Computed values

| crystal | space group | case | experimental value | functional | remark | cell volume per atom [A^3/atom] |
|---|---|---|---|---|---|---|
| Ca2HfGeO6 | P4/mmm | - | - | PBE | - | 12.4 |
| Ge2SiC | P-6m2 | - | - | rev-vdW-DF2 | - | 22.1 |
| Al2PAs | R3m | - | - | RPBE | - | 22.7 |
| barium diiodide | Pnma | - | volume 42.18 Å³/atom (diffraction) | r²SCAN | - | 43.2 |
| ZrTiSi2 | Pmmm | at 12 GPa | - | r²SCAN | - | 14.9 |
| barium strontium titanium oxide BaSr2Ti3O9 | P-3m1 | (0001)-plane biaxial strain: +1.5% | - | PBEsol | - | 12.3 |
| Sn2Si6C7Ge | P3m1 | (0001)-plane biaxial strain: +0.8% | - | LDA | - | 12.8 |
| IrAgCdSn intermetallic | P21 | - | - | PET-OMAD-S (machine-learned potential) | - | 18.2 |
| SiGe | P3m1 | -0.75% uniaxial strain parallel to [0001] | - | GFN1-xTB (tight binding) | - | 23.0 |
| β-quartz silicon(IV) oxide | - | P = 4 GPa | SiO2 (P6222) at ambient pressure: volume 13.23 Å³/atom (diffraction) | BKS (force field) | - | 13.5 |
| NbNO | C2/m | - | NbNO (P21/c): volume 10.65 Å³/atom (diffraction) | SevenNet-l3i5+D3(BJ) (machine-learned potential) | - | 13.9 |
| Nb3C2 | P63/mmc | - | - | PET-MAD-S 1.6 (machine-learned potential) | - | 13.5 |
| Co2NiSi6 | Immm | at 10 GPa | - | PBE | - | 12.3 |
| GeSi2O6 | C222 | (100)-plane biaxial strain: +1.2% | - | rigid-ion Morse (force field) | - | 15.1 |
| Ta2VMn intermetallic | P2/m | (001)-plane biaxial strain: +1% | - | MACE-MPA-0 (machine-learned potential) | - | 15.5 |
| Heusler MnNi2Sb | Fm-3m | - | volume 13.50 Å³/atom (diffraction) | r²SCAN | - | 13.7 |
| hcp cobalt metal | - | - | volume 11.07 Å³/atom (diffraction) | PBEsol | - | 10.4 |
| Ga3AsSb2 | P3m1 | - | - | PBEsol | - | 26.6 |
| diantimony triselenide | P21/m | - | Sb2Se3 (Pnma): volume 26.92 Å³/atom (diffraction) | PBE | - | 30.5 |
| magnesium zinc oxide MgZn5O6 | P3m1 | (0001)-plane biaxial strain: -1% | - | CHGNet 0.3.0+D3(BJ) (machine-learned potential) | - | 12.0 |
| GdNi2Ga2Al intermetallic | P6/mmm | - | - | PBE+U | - | 16.1 |
| copper indium tungsten oxide CuInW2O8 | C2/c | (100)-plane biaxial strain: +2.4% | unstrained CuInW2O8 (C2/c): volume 11.68 Å³/atom (diffraction) | PBEsol | - | 11.8 |
| AuIn intermetallic | Cmmm | - | - | CHGNet 0.3.0 (machine-learned potential) | doubtful: it relaxed to a cell whose proportions differ from the given one's by over 8% | 23.1 |
| VTiC2 | P-6m2 | - | - | PBE | - | 11.3 |
| platinum nickel silicide PtNiSi2 | Pmn21 | +1.2% uniaxial strain parallel to [100] | - | PBEsol | - | 13.5 |
| Cd5S2SeTe2 | R3m | -0.75% uniaxial strain parallel to [0001] | - | LDA | - | 28.1 |
| rock-salt TiN | Fm-3m | - | volume 9.51 Å³/atom (diffraction) | SCAN | - | 9.5 |
| TiSi2O6 | C222 | -1.6% uniaxial strain parallel to [010] | - | PBE | - | 15.9 |
| plumbous oxide | Pmn21 | (010)-plane biaxial strain: -0.75% | unstrained PbO (P4/nmm): volume 19.88 Å³/atom (300 K, diffraction) | rev-vdW-DF2 | - | 18.9 |
| strontium niobium zirconium oxide Sr2NbZrO6 | P4/mmm | - | - | PBE | - | 14.0 |
| strontium aluminum tin oxide SrAl2SnO6 | P4/mmm | - | - | PBEsol | - | 10.3 |
| Bi2Sb2S3Se3 | R3m | - | - | optB88-vdW | - | 27.6 |